Calculated properties

## Na2SrSiO4 (I-42m)
HSE06 results
enthalpy of formation: -2.55 eV per atom

## NaRb₂TlBr₆ (R-3)
DD-PBE0 results
theoretical lowest direct bandgap: 3.250 eV

## AgCdPO₄ (I-4)
HSE06 results
theoretical lowest direct bandgap: 3.595 eV

## lithium gallium diselenide (P3m1)
r2SCAN results
enthalpy of formation: -0.94 eV per atom

## bromine(I) chloride (Cmcm), +1% isotropic strain within the (100) plane
rVV10 results
remark: doubtful: it relaxed to a cell whose proportions differ from the given one's by over 8%
atomic volume: 28.7 Å3/atom

## NbMo₃ (Immm)
PBEsol results
lowest zone-centre optic mode frequency (negative when imaginary): 178.8 cm⁻¹
λep: 0.279
300 K electron mean free path: 17.57 nm

## TiWPtAl₅ (Pmm2)
PET-OMat-S (machine-learned potential) results
enthalpy of formation: -0.42 eV per atom

## Sr2Ga2Al (Immm)
optB86b-vdW results
remark: doubtful: it includes the strain energy of another functional's geometry
enthalpy of formation: -0.38 eV per atom

## SrCdSn₂O₆ (R3)
r2SCAN+D3(BJ) results
theoretical electronic band gap: 2.28 eV

## HfCu (P4/nmm)
HISS results
ΘD (elastic): 300.4 K

## TaAu₂Al (P6₃/mmc), fixed ZrAu₂Al cell
HSEsol results
near-Fermi-level density of states (DOS, window half-width ≈ 0.2 eV): 0.302 states/eV per atom

## Au3Ag (P-6m2)
r2SCAN results
basal-plane ρλ: 7.916 10⁻¹⁶ Ω m²
ρ0 × λ (∥ c): 12.19 10⁻¹⁶ Ω m²

## In₂AlNSb₂ (P3m1)
MS0 results
enthalpy of formation: 0.04 eV per atom

## zirconium disulphide (P6₃mc), +1% axial strain in the [11-20] direction
HSE06+D3 results
remark: without LO-TO splitting
highest-frequency Γ mode without LO–TO splitting: 358 cm⁻¹
experimental value: unstrained ZrS2 (1T trigonal (phase I), P-3m1): highest zone-centre phonon = 332.7 cm⁻¹ (powder, Raman scattering)

## VTaCSe2 (P3m1), +1.5% biaxial strain in the (11-20) plane
vdW-DF-C09 results
atomic volume: 16.4 Å3/atom

## Sr2AuZn (R3m)
HSE06 results
theoretical electronic band gap: 0.00 eV

## Rb₂IBrF₂ (Cmcm)
PET-MAD-S 1.6 (machine-learned potential) results
polycrystalline transverse sound velocity: 1.442 km s⁻¹
ΘD (elastic): 157.8 K

## In₃AlAs₃P (Pmm2)
HISS results
Γ-point frequency of the computational cell's topmost phonon branch: 386.8 cm⁻¹
mixing energy relative to In₃AlP₄ and In₃AlAs₄ in the Pmm2 structure: 3.962 meV/atom

## dimercury difluoride (I4/mmm)
rVV10 results
lowest zone-centre optic mode frequency (negative when imaginary): 43.03 cm⁻¹

## ZrGaIn₂ (I4/mmm)
LDA results
near-Fermi-level density of states (DOS, window half-width ≈ 0.2 eV): 0.296 states/eV per atom
mean carrier speed at the Fermi energy: 7.195 10⁵ m/s

## VRh₂Cu (Ama2), fixed VRh₂Pt cell
HSE06 results
near-Fermi-level density of states (DOS, window half-width ≈ 0.2 eV): 0.352 states/eV per atom

## InAlPAs (Pmm2), +1.5% axial strain in the [001] direction
rMS-RPBEl results
atomic volume: 24.8 Å3/atom

## LaYPd2 (P4/mmm)
PBEsol+DMFT results
largest persistent d-electron local moment in the paramagnet: 0.017 Bohr magnetons
maximum short-time (τ = 0) d-shell moment: 0.736 Bohr magnetons
mass enhancement factor: 1.006

## Mg₃ZnSe₄ (R-3m)
BLYP results
theoretical electronic band gap: 0.75 eV